Computed values

Formula & Symmetry & Method & Volume [Å³ per atom] & experiment \\
\hline
MnReIr$_{10}$ & #12 & HSE12 & 14.0 & - \\
hexagonal Na$_3$Sb & - & DFT (r2SCAN) & 29.2 & volume = 29.48 Å³/atom (diffraction) \\
BAl$_2$PAs$_2$ & #71 & r2SCAN+SOC & 15.9 & - \\
Pd4Cu2InSn & Cmmm & hybrid DFT (HSE06) & 15.4 & - \\